Calculated properties

Na2TaVO6 [P4/mmm] was studied in PBE+U, where its highest spin magnetic moment among all atomic sites equals 0.000 Bohr magnetons.

Within PBEsol+U, ordered Cd₀.₅Zn₀.₅WO₄ [P2] (biaxially strained by +1.6% in the (100) plane) (remark: doubtful) is found to have an electron effective mass m* of 1.93 m₀.

NaKMnF₄ [I4mm] was studied in PBEsol, where its harmonic mean of the directional hole effective masses equals 1.154 m₀ and its highest spin magnetic moment among all atomic sites equals 4.439 Bohr magnetons.

Within MS2, WC-type tantalum monoarsenide is found to have a N(E) within ~0.2 eV of E_F of 0.139 states/eV per atom.

AlCo [Pm-3m] (on the lattice of TiCo) was studied in optB86b-vdW, where its N(E) within ~0.2 eV of E_F equals 0.678 states/eV per atom, its average v_F equals 2.621 10⁵ m/s, its modulus of rigidity (Hill average) equals 74.92 GPa, its Young's modulus (Voigt–Reuss–Hill average) equals 181.6 GPa, its elastic stiffness constant C11 equals 173.7 GPa and its elastic stiffness constant C12 equals 70.75 GPa. Experimentally, unstrained AlCo (B2, Pm-3m) has a Young's modulus of 294 GPa.

Within r2SCAN, ScZn₂Te₃H [P6̄m2] is found to have an average volume per atom of 20.7 Å3/atom.

wolframite-type ScTaO4 [P2/c] was studied in HSEsol, where its calculated lowest direct bandgap equals 5.688 eV.

Within BLYP, HfO2 [P42/nmc] (remark: without LO-TO splitting) is found to have a highest optical phonon frequency at Γ of 645 cm⁻¹. Measurements on HfO2 (P21/c) find a highest zone-centre phonon of 773 cm⁻¹ (Raman scattering).

Within PBEsol, ordered InGa₀.₅Al₀.₅O₃ [R3] (uniaxial [11̄00] strain of -2.25%, laterally clamped) is found to have a mean nearest-neighbour distance of 1.941 Å, a distance from gallium to the closest atom in its first coordination shell of 1.927 Å and a largest Ga–ligand distance in the first coordination shell of 2.086 Å.

cadmium(II) telluride (CdTe) [P6₄22] (uniaxial [0001] strain of +2%, laterally clamped) was studied in PBEsol, where its mean nearest-neighbour distance equals 2.861 Å, its distance from tellurium to the closest atom in its first coordination shell equals 2.861 Å and its largest Te–ligand distance in the first coordination shell equals 2.861 Å.

Within PBEsol, lanthanum yttriate (LaYO₃) [P3m1] (+2% axial strain in the [0001] direction) (remark: doubtful) is found to have an electron effective mass m* of 1.89 m₀.

Within PBE, KCo2In9 [P6/mmm] (at 2 GPa) is found to have a relative volume change of -3.730 %.

Within PBEsol, FeB2 [P6/mmm] (+2.4% uniaxial strain along [0001], other dimensions held) is found to have a N(E) within ~0.2 eV of E_F of 0.782 states/eV per atom, an average v_F of 2.857 10⁵ m/s, a spin polarisation near the Fermi level of -55.61 %, a highest spin magnetic moment among all atomic sites of 0.655 Bohr magnetons and a stress along the uniaxial loading direction (positive for tension) of 7.739 GPa.

Within rSCAN, TaNb₂VO₁₀ [Pm] is found to have an electron effective mass m* of 1.99 m₀.

MoNbN₂ [P6̄m2] was studied in LDA, where its N(E) within ~0.2 eV of E_F equals 0.459 states/eV per atom and its average v_F equals 3.874 10⁵ m/s.

Co₆ZrSiGe₅ [P6mm] (+3% (0001) biaxial strain, out-of-plane dimension fixed) was studied in LAK (remark: doubtful: the average over energy may be far from the value at the Fermi level itself, and can even change the other way), where its N(E) within ~0.4 eV of E_F equals 0.536 states/eV per atom.

Within PBEsol, RbLuAsI [R3m] (at 4 GPa) is found to have a calculated VBM–CBM gap of 1.62 eV.

Co₆Pd [P3̄m1] was studied in PBEsol, where its formation energy from the elements equals 0.06 eV atom⁻¹.

Sc₂Zn₃Sb₄ [P4̄3m] (1 GPa) was studied in PBEsol, where its average volume per atom equals 27.8 Å3/atom.

HoAuSn [F4̄3m] (biaxially strained by +3% in the (001) plane) was studied in PBEsol, where its N(E) within ~0.2 eV of E_F equals 1.964 states/eV per atom, its average v_F equals 0.964 10⁵ m/s, its spin polarisation near the Fermi level equals -85.39 %, its highest spin magnetic moment among all atomic sites equals 3.561 Bohr magnetons, its elastic strain energy equals 14.84 meV atom⁻¹ and its mean in-plane stress (negative in compression) equals 3.478 GPa.

Within PBE+D3(BJ), Mg₂AsI [R3m] is found to have a formation energy from the elements of -0.65 eV atom⁻¹.

La3InC [Pm-3m] was studied in r2SCAN, where its N(E) within ~0.2 eV of E_F equals 0.572 states/eV per atom.

Within PBEsol+D3, ordered GaTe₀.₁₂₅Se₀.₈₇₅ [P3m1] (biaxially strained by -2.4% in the (0001) plane) is found to have an electron effective mass m* of 0.34 m₀.

titanium(IV) oxide-II [Pbcn] (biaxially strained by -1% in the (001) plane) was studied in PBEsol, where its largest O–ligand distance in the first coordination shell equals 2.061 Å and its ε_⊥ (normal to the (001) plane) equals 0.899 %.

Within PBE, ordered Ta₀.₅Nb₀.₅P [Imm2] is found to have a largest P–ligand distance in the first coordination shell of 2.544 Å.

Rb2Ni3HfF12 [R-3m] was studied in r2SCAN, where its magnetization M equals 0.11 Bohr magnetons per atom.

Within MACE-MPA-0 (machine-learned potential), RuNiSi₂ [P2₁] (biaxially strained by +1% in the (001) plane) is found to have an elastic strain energy of 2.219 meV atom⁻¹ and a mean in-plane stress (negative in compression) of 2.861 GPa.

Within GW (G0W0 from PBE), WSSe [R3m] (biaxially strained by +1.5% in the (0001) plane) is found to have a calculated VBM–CBM gap of 1.20 eV. Measurements on WSSe (R3m) find an optical gap of 1.77 eV (film, 1 layer, 295 K, micro-photoluminescence peak).

ZrNb₂C₃ [P3̄m1] was studied in r2SCAN (remark: doubtful: it includes the strain energy of another functional's geometry), where its formation energy from the elements equals -0.84 eV atom⁻¹.

Within r2SCAN, rubidium magnesium trifluoride (RbMgF₃) [Pm3̄m] (constrained to the KMgF₃ lattice) is found to have a modulus of rigidity (Hill average) of 61.26 GPa, a Young's modulus (Voigt–Reuss–Hill average) of 153.5 GPa, an elastic stiffness constant C11 of 181.4 GPa, an elastic stiffness constant C12 of 64.30 GPa and an elastic stiffness constant C44 of 63.16 GPa.

Within LDA, PbCr₂GeO₆ [P4mm] is found to have a calculated VBM–CBM gap of 0.00 eV.

Mg₂EuCu₉ [P6₃/mmc] was studied in PBE+U, where its calculated E_CBM − E_VBM over the mesh k-points only (may exceed the true E_g, taken as 0 if below 0.1 eV) equals 0.00 eV.